First-principles data

Pb3GeS4 [R-3m, rhombohedral]
functional: PET-MAD-S 1.6 (machine-learned potential)
elastic constant C44: 45.45 GPa
ν (Hill average): 0.282
longitudinal wave velocity of the polycrystalline aggregate: 3.792 km s⁻¹
polycrystalline shear wave velocity: 2.091 km s⁻¹
Debye temperature derived from elastic moduli: 237.1 K

GeBi2Se4 [R-3m], at 1.5 GPa
functional: LDA (VWN)
theoretical bandgap energy: 0.22 eV

Bi2TeO6 [Ccce, orthorhombic], fixed Bi2SeO6 cell
functional: EV93
ε∞ (isotropic average): 5.612
mean long-wavelength refractive index: 2.369

MnGa4 [Im-3m, cubic], (111)-plane biaxial strain: +2%
functional: PBEsol
density of electronic states g(E) within roughly 0.4 eV on either side of the Fermi level: 0.411 states/eV per atom
highest Γ-point phonon frequency of the simulation cell: 354.2 1/cm
maximum local spin moment: 1.128 Bohr magnetons
strain energy: 8.793 meV/atom
average in-plane stress (tensile positive): 4.115 GPa
experimental value: unstrained MnGa4 (cubic PtHg4 type, Im-3m): ordered moment 0.8 μB (for Mn, 1.5 K, neutron powder diffraction)

W3MoO8 [Pmm2, orthorhombic]
functional: PET-OMAD-S+D3(BJ) (machine-learned potential)
incompressibility: 100 GPa

MgCdSe2 [Pmc21, orthorhombic]
functional: HSE06
remark: doubtful: it includes the strain energy of another functional's geometry
formation energy from the elements: -1.09 eV/atom

NbMnRu2 [P4/mmm, tetragonal]
functional: MACE-MPA-0 (machine-learned potential)
elastic constant C44: 119.7 GPa
ν (Hill average): 0.333
longitudinal wave velocity of the polycrystalline aggregate: 6.074 km s⁻¹
polycrystalline shear wave velocity: 3.040 km s⁻¹
Debye temperature derived from elastic moduli: 412.9 K

SnSi3Ge4 [P3m1, trigonal]
functional: PBEsol
atomic volume: 23.0 A^3/atom

ScInN2 [Pmma]
functional: SCAN+rVV10
harmonic mean of the directional hole effective masses: 0.746 m₀

TeO2 [Fdd2]
functional: rVV10
theoretical bandgap energy: 3.09 eV
experimental value: TeO2 (α, P41212): optical gap 3.75 eV

Zr3S4Te2 [P-3m1, trigonal], (0001)-plane biaxial strain: -1%
functional: HSE06
density of electronic states g(E) within roughly 0.2 eV on either side of the Fermi level: 0.163 states/eV per atom

Hg4S3Te [P-4m2, tetragonal]
functional: PBEsol
atomic volume: 27.5 A^3/atom